compound, space group, theory, result, measured
chromium gallium carbide, P63/mmc, HSE06+D3, Cr spin magnetic moment m_s 2.17 μ_B, -
BaTm2ZnO5, Pnma, revPBE, electronic part of the relative permittivity (ε_el) 4.46, -
C2LuNi, Amm2, r2SCANh, Debye temperature 511 K, "C2LuNi (monoclinic CDW superstructure, Cm): Debye temperature 500 K (single crystal, calorimetric, low temperature specific heat)"
Ni2TiAl, Fm-3m, rVV10, E_f -0.62 eV atom⁻¹, -